First-principles data

We ran r²SCAN+rVV10 on Tl$_2$MnSnTe$_4$ [I$\bar{4}$2m] (at 300 K) and found that its frequency below which phonons contribute 50% of κ$_L$ is 23 1/cm and its frequency below which phonons contribute 90% of κ$_L$ is 172 1/cm.
When CaYAgSe3 [P21/m] is calculated with r²SCAN, the Ag root mean square displacement (1D RMSD) at 298 K is 0.136 Å, the Ca root mean square displacement (1D RMSD) at 298 K is 0.125 Å, the Y root mean square displacement (1D RMSD) at 298 K is 0.094 Å and the Se root mean square displacement (1D RMSD) at 298 K is 0.102 Å.
We ran r²SCAN on SrLa$_5$F$_{17}$ [P1] and found that its calculated E$_{gap}$ is 6.97 eV.
When triclinic Sr$_2$V$_2$O$_7$ (at 300 K) is calculated with r²SCAN, the 100 × F$_{cubic}$/F$_{harmonic}$ at classical thermal displacements is 15, the four-phonon scattering as a percentage of all scattering of heat-carrying phonons is 15 and the percentage of κ$_{lat}$ carried by phonon coherences is 42.
When Na$_4$SiO$_4$ [P$\bar{1}$] is calculated with r²SCAN, the wavenumber ν̃ of the most intense IR line is 903 1/cm, the integrated molar absorption coefficient of the strongest IR band is 648 km/mol, the total IR intensity is 3343 km/mol and the largest ω$_{LO}$ among the polar modes is 976 1/cm.
When Sc$_2$CF$_2$ [R$\bar{3}$m] (at 600 K) is calculated with r²SCAN+rVV10, the 100 × F$_{cubic}$/F$_{harmonic}$ at classical thermal displacements is 21, the four-phonon scattering as a percentage of all scattering of heat-carrying phonons is 10 and the percentage of κ$_{lat}$ carried by phonon coherences is 4.
When SrZn(AsO4)(OH) [P212121] is calculated with r²SCAN, the low-frequency dielectric constant is 9.9.
We ran r²SCAN+U on YTiO$_3$ [Cc] (remark: without LO-TO splitting) and found that its highest-frequency Γ mode without LO–TO splitting is 729 1/cm. Measurements on YTiO3 (Pnma) find a highest zone-centre phonon of 650 cm⁻¹ (single crystal, 80 K, polarized Raman scattering).
We ran r²SCAN + SOC on Ag$_2$ZnGeSe$_4$ [I$\bar{4}$] (remark: The undoped crystal's own electrons and holes change the coefficient by 10 μV/K or more up to 10¹⁹ per cm³ at 900 K, and the second set's often at heavier doping and lower temperature too. Those values, of which some even have their sign reversed, hang on the gap, and on giving electrons and holes the same relaxation time. r2SCAN usually makes a gap too narrow. HSE06 gives these bands a gap of 1.23 eV) and found that its undoped Seebeck coefficient α at 600 K (scattering rate ∝ DOS) is -528 μV K⁻¹ and its undoped Seebeck coefficient α at 900 K (scattering rate ∝ DOS) is -334 μV K⁻¹.
We ran r²SCAN on NaScP2S6 [Fdd2] and found that its max. phonon frequency is 615 1/cm, its mean phonon frequency is 262 1/cm, its Debye temperature from the first moment of the phonon density of states is 502 K, its widest phononic band gap is 101 1/cm, its phonon zero-point energy E$_{ZP}$ is 48.7 meV/atom and its gravimetric heat capacity at constant volume (298 K) is 0.658 J/g·K.
When TlGaSe$_2$ [I4/mcm] is calculated with r²SCAN + SOC (remark: The undoped crystal's own electrons and holes change the coefficient by 10 μV/K or more up to 10¹⁸ per cm³ at 600 K and up to 10¹⁹ at 900 K, and the second set's often at heavier doping and lower temperature too. Those values hang on the gap, and on giving electrons and holes the same relaxation time. r2SCAN usually makes a gap too narrow. HSE06 gives these bands a gap of 0.73 eV), the undoped conductivity σ along lattice vector a divided by scattering time τ at 300 K is 3.6e-05 ×10¹⁸ per Ω m s, the undoped conductivity σ along lattice vector a divided by scattering time τ at 600 K is 0.020 ×10¹⁸ per Ω m s, the undoped conductivity σ along lattice vector a divided by scattering time τ at 900 K is 0.21 ×10¹⁸ per Ω m s, the undoped conductivity σ along lattice vector c divided by scattering time τ at 300 K is 3.1e-05 ×10¹⁸ per Ω m s, the undoped conductivity σ along lattice vector c divided by scattering time τ at 600 K is 0.020 ×10¹⁸ per Ω m s and the undoped conductivity σ along lattice vector c divided by scattering time τ at 900 K is 0.24 ×10¹⁸ per Ω m s.
We ran r²SCAN on Li$_4$NpO$_5$ [I4/m] and found that its Li root mean square displacement (1D RMSD) at 298 K is 0.126 Å, its Np root mean square displacement (1D RMSD) at 298 K is 0.058 Å and its O root mean square displacement (1D RMSD) at 298 K is 0.088 Å.